DFT results

Formula & Symmetry & Functional & Average volume per atom [Å^3/atom] & experiment \\
\hline
HfTiGeSi$_3$ & C2, no. 5 & LDA & 15.0 & - \\
In$_3$P$_2$As & Cm, no. 8 & PBE+D3 & 27.1 & - \\
Y$_2$In & P6$_3$/mmc, no. 194 & PBEsol & 27.1 & volume = 28.26 Å³/atom (diffraction) \\
YInSc$_3$N$_5$ & Cm, no. 8 & PBEsol & 12.1 & - \\
Si$_3$Ge$_5$ & P$\bar{4}$3m, no. 215 & Tersoff (force field) & 21.6 & - \\
Ba2ZnTeO6 & Fm-3m & revTPSS & 13.7 & - \\
Bi2Nb2Te3Se5 & Pm & LDA & 27.6 & - \\
Bi$_2$TaNb$_3$Ge$_4$Sb$_2$ & I4mm, no. 107 & PET-OMat-S (machine-learned potential) & 20.1 & - \\
NiAl$_3$ & Pnma, no. 62 & MACE-MPA-0 (machine-learned potential) & 14.5 & - \\
RuCoSi$_4$ & C2/m, no. 12 & MACE-MPA-0 (machine-learned potential) & 13.9 & - \\
Sn2Si7Ge & Cm & r²SCAN & 23.0 & - \\
Pt$_8$GeSi$_7$ & Pm, no. 6 & PBE & 15.6 & - \\
Pb$_2$HfZrS$_6$ & Pmc2$_1$, no. 26 & LDA & 22.1 & - \\
CoNi & Fd-3m & EAM (force field) & 11.0 & - \\
InAlO$_3$ & P6$_3$/mmc, no. 194 & MACE-MPA-0 (machine-learned potential) & 11.2 & - \\
Ga2TeSe & P63mc & r2SCAN+D3(BJ) & 27.4 & - \\
SnGe$_4$Te$_5$ & Cm, no. 8 & SevenNet-l3i5 (machine-learned potential) & 29.4 & - \\
B11 ZrAg & P4/nmm, no. 129 & PET-OMAD-S (machine-learned potential) & 19.4 & volume = 19.85 Å³/atom (diffraction) \\
Mg$_3$ZnSe$_4$ & Cmmm, no. 65 & PBEsol & 19.8 & - \\
Si$_2$GeC & P$\bar{4}$m2, no. 115 & PBEsol & 15.2 & - \\
TiPdSi2 & P21/m & PBEsol & 14.7 & - \\
Mg2Cd6Se4Te3S & Cm & PBEsol & 29.3 & - \\
In$_4$Al$_2$Ga$_2$S$_3$Se$_5$ & Pm, no. 6 & PET-OMAD-S+D3(BJ) (machine-learned potential) & 24.2 & - \\
zinc-blende CdS & - & SevenNet-0 (machine-learned potential) & 26.2 & volume = 24.81 Å³/atom (diffraction) \\
Ti$_2$Zn$_5$Rh & I4/mmm, no. 139 & PBE & 14.6 & - \\
In$_2$GaAlSe$_6$ & R3, no. 146 & PBE & 24.0 & - \\
NbTiO$_4$ & Cmmm, no. 65 & PBE & 11.3 & - \\
TiGeSi & C2/c, no. 15 & PET-OMAD-S (machine-learned potential) & 14.6 & - \\
BaPbZr$_2$O$_6$ & P4/mmm, no. 123 & PBEsol & 14.4 & - \\
W$_6$Mo & P$\bar{1}$, no. 2 & EAM (force field) & 15.9 & - \\
HfTaNbC$_3$ & Imm2, no. 44 & PBEsol & 11.3 & - \\
Hf$_3$GeO$_8$ & C2/m, no. 12 & MACE-MPA-0+D3(BJ) (machine-learned potential) & 11.8 & - \\